Q: What does hybrid DFT (HSE06) give for a neutral V$_{\mathrm{B}}$ center in wurtzite BP (space group P6$_{3}$mc, no. 186) (36-atom cell) (remark: doubtful)?
A: The total spin magnetic moment of the cell is 0.250 μB and the max. atomic spin moment m$_{s}$ is 0.065 μB.

Q: What does DFT (r2SCAN) give for a (101) slab of tetragonal Ag$_{4}$Ca$_{5}$Zn (space group P4/mmm, no. 123) (3.6 Å film)?
A: The vacuum work function is 3.1 eV.

Task: estimate the N12 result for Co7Al (space group Fm-3m).
Answer: electronic DOS in a window of about ±0.4 eV centered on the Fermi energy 1.416 states/eV per atom, degree of spin polarisation around E$_{F}$ -57.07 % and max. atomic spin moment m$_{s}$ 1.454 μB

Q: What does DFT (r2SCAN) give for K substituting for La in LaNi2O4 (space group C2/c) (1 in 4) (remark: doubtful)?
A: The energy of substitution is 6.4 eV.

Q: What does hybrid DFT (HSE06) give for monoclinic LaNbO$_{4}$ (space group P2/c, no. 13)?
A: The volume per atom is 14 A^3/atom.
Experiment gives LaNbO4 (C2/c) a volume of 13.95 Å³/atom (diffraction).

Task: estimate the hybrid DFT (HSE06) result for a (100) slab of orthorhombic Al$_{5}$BaNiPt (space group Imm2, no. 44) (4.1 Å film) (remark: doubtful: it includes the strain energy of another functional's geometry).
Answer: surface energy γ 1.2 J m⁻²

Q: What does MS2 give for cubic ordered FeCo$_{2}$Si$_{0.25}$Ge$_{0.75}$ (space group Pm$\bar{3}$m, no. 221) (remark: doubtful: it includes the strain energy of another functional's geometry)?
A: The ΔE$_{f}$ is -0.4 eV per atom.

Task: estimate the HSE12s+SOC result for a (100) slab of tetragonal ordered SrSe$_{0.8}$Te$_{0.2}$ (space group I4/m, no. 87) (19.9 Å film).
Answer: ionization energy 4.9 eV

Q: What does DFT (r2SCAN) give for the (110) surface of PdAu2Sn2Sb2 (space group C2/m) (11.8 Å film)?
A: The mean NN distance is 2.710 Å, the z$_{max}$ − z$_{min}$ of the slab's atomic positions is 10.66 Å and the minimum interatomic distance is 2.685 Å.

Task: estimate the hybrid DFT (HSE06) result for HfCoNi4 (space group F-43m).
Answer: electronic DOS in a window of about ±0.4 eV centered on the Fermi energy 0.378 states/eV per atom, degree of spin polarisation around E$_{F}$ -24.16 % and max. atomic spin moment m$_{s}$ 1.911 μB

Q: What does DFT (r2SCAN) give for a (010) slab of orthorhombic GeZr (space group Cmcm, no. 63) (10.1 Å film)?
A: The electronic DOS in a window of about ±0.2 eV centered on the Fermi energy is 0.600 states/eV per atom.

Task: estimate the hybrid DFT (HSE06) result for Sc2Rh4ZnAgB (space group I4mm).
Answer: bulk elastic modulus 163 GPa